| Crystal | Space group | Method | Result | observed |
|---|---|---|---|---|
| GaSc31Se32S16 | C2/m | r2SCANh | theoretical E_gap 1.58 eV | - |
| UTe15O48(01-12) | R-3 | DFT (r2SCAN) | specific surface energy 1.28 J/m^2 | - |
| lead hafnate (PbHfO3) | R-3 | hybrid DFT (HSE06) | theoretical direct gap Eg^dir 4.89 eV; theoretical Eg (with SOC) 3.73 eV | PbHfO3 (perovskite, Pbam): band gap 3.4 eV (optical measurement) |
| KHf4Nb2N9 | Cmcm | DFT (r2SCAN) | magnetic moment per atom 0.00 Bohr magnetons per atom | - |